Calculated properties

Crystal; Space group; System; Functional; Remark; Result; expt.
Co-Fe-Pd compound CoFe8Pd3; P2/m, no. 10; -; EAM (force field); -; B0 147 GPa; -
Ti-In compound Ti5In3; Cmmm, no. 65; -; HSE06; -; calculated E_gap 0.00 eV; -
K5PdAgO2; P4/mmm; +2% uniaxial strain along [001]; LDA; doubtful: the gap is so narrow that the bands may be crossed or inverted; calculated smallest direct gap 0.090 eV; -
Ir3Ge4 (iridium germanide); R-3m, no. 166; -; r2SCAN; -; density of states N(E) averaged over approximately EF ± 0.2 eV 0.326 states/eV per atom; -
Na2ScSbSe2S2; P2/m, no. 10; -; r2SCAN; -; mean atomic volume 22.9 Å³/atom; -
Co2AgS4 (cobalt silver sulfide); Fd-3m, no. 227; at 7.5 GPa; HSE06; -; calculated E_gap 0.00 eV; -
C6Cl2N2S4; P21/c, no. 14; at 6 GPa; r²SCAN+D3(BJ)-ATM; -; mean atomic volume 13.6 Å³/atom; C6Cl2N2S4 (P21/c) at ambient pressure: volume = 16.90 Å³/atom (293 K, diffraction)
Mn-Ni-In compound MnNi5In4; P4/mmm, no. 123; -; PBEsol; -; net magnetization 0.40 μ_B/atom; -